Simulation summary

* Ac₃Fe₂Ge₆ (P4̄m2): r2SCAN calculated band-gap energy 0.0 eV
* BiInS2 (P21/m): HSE06 calculated band-gap energy 0.0 eV
* MnO₂ (Pa3̄): r2SCAN+U calculated band-gap energy 1.1 eV; vs observed: MnO2 (β): band gap 0.26 eV (thermal gap from intrinsic conduction, intrinsic conductivity vs temperature)
* Zr(HPO4)F2 (P2): HSE06 calculated band-gap energy 6.2 eV
* YTh₂O₂Se₃ (I4/mmm): r2SCAN calculated band-gap energy 0.0 eV
* La₂Co₂S₅ (C2/m): r2SCAN+rVV10 calculated band-gap energy 0.8 eV
* Pd₂HgPb (Fm3̄m): HSE06 calculated band-gap energy 0.0 eV
* YFe2AlC (Cmcm): r2SCAN calculated band-gap energy 0.0 eV
* CuGaP (Pmm2), spin polarization neglected: r2SCAN+rVV10 calculated band-gap energy 0.0 eV
* PaSn (Immm): HSE06 calculated band-gap energy 0.0 eV
* zircon-type ScAsO₄: DD-r2SCANH with spin-orbit coupling calculated band-gap energy 7.3 eV
* beta-Li₃PO₄: GW (G0W0@r2SCAN) calculated band-gap energy 9.9 eV; vs observed: Li3PO4 (Pnma): optical gap 8.16 eV (single crystal, 293 K, optical absorption edge at K = 100 cm-1)